Calculated properties

At the PBEsol level, Ni4BC [P4/mmm, #123] shows a mass per unit volume of 7.896 g/cm^3, an average nearest-neighbor distance of 2.057 angstrom, a lattice parameter along the a axis of 3.370 angstrom, a unit cell dimension c of 4.770 angstrom and a mean distance between the nickel site and the 4 closest atoms of 2.064 angstrom.
At the r2SCAN level, ordered Sr0.5Ca0.5Ir2Ge2 [Cmmm, #65] shows a maximum first-shell Ge–neighbour separation r_max of 2.730 angstrom.
According to r²SCAN+SOC, WPt2Cu [P4/mmm, #123] has an electronic DOS in a window of about ±0.2 eV centered on the Fermi energy of 0.428 states/eV per atom and an average Fermi velocity of 5.519 10⁵ m/s.
According to PBEsol+D3, SrTlO6I [P312, #149] has an isotropic shear modulus μ (Hill approximation) of 31.97 GPa, an E_VRH of 84.67 GPa, a single-crystal elastic constant C11 of 160.9 GPa, a single-crystal elastic constant C12 of 99.16 GPa and a single-crystal elastic constant C13 of 49.20 GPa.
According to r2SCAN, Ta2WO8 [Cm] has an electron effective mass of 0.84 m0.
According to PBEsol, ZrNi2Si2 [I4/mmm, #139] (5 GPa) has a volume per atom of 13.1 Å3/atom. Experimentally, ZrNi2Si2 (I4/mmm) at ambient pressure has a volume of 13.61 Å³/atom (diffraction).
According to HSE06, ordered Cs0.5K0.5AgTe [P-3m1, #164] has a calculated direct band gap of 1.339 eV.
According to PBEsol, spinel Mg2SiO4 (uniaxial strain ε = +3% along [111]) has an E_strained − E_unstrained of 7.845 meV atom⁻¹ and a σ (uniaxial, tension positive) of 9.236 GPa.
At the PET-OMat-S (machine-learned potential) level, HfTiNi3W [R3m, #160] shows a volume per atom of 14.4 Å3/atom.
At the LDA level, ZrRuAl2 [F-43m, #216] shows a single-crystal elastic constant C44 of 97.42 GPa and a Hill-averaged Poisson ratio of 0.380.
At the r²SCAN+rVV10 level, Zr3PdPtNiAl3 [P-6, #174] shows a calculated E_gap of 0.00 eV.
According to PBEsol, Mo2IrRh [P4/mmm, #123] has a bulk elastic modulus of 319 GPa.